DFT results

Formula	Space group	measured	Method	Result
ThBa3Se7	Imm2	-	GGA-PBEsol	formation energy -1.7 eV/atom
inverse spinel magnesium ferrite	Imma	MgFe2O4 (spinel, Fd-3m): bulk modulus 170.5 GPa (300 K, powder XRD equation of state)	PET-OMat, Reuss's bound at 300 K, on a structure that the potential relaxed and DFT didn't	bulk modulus 148 GPa
calcite-type cobalt(II) carbonate	-	-	r²SCAN	cohesive energy 5.53 eV per atom
lanthanum oxysulphate	C2/c	Debye temperature 360 K (powder, calorimetric, common value for Y, La, Eu compounds, ±50 K)	LDA	longitudinal speed of sound 5.70 km/s; transverse speed of sound 2.83 km/s; Debye temperature 400 K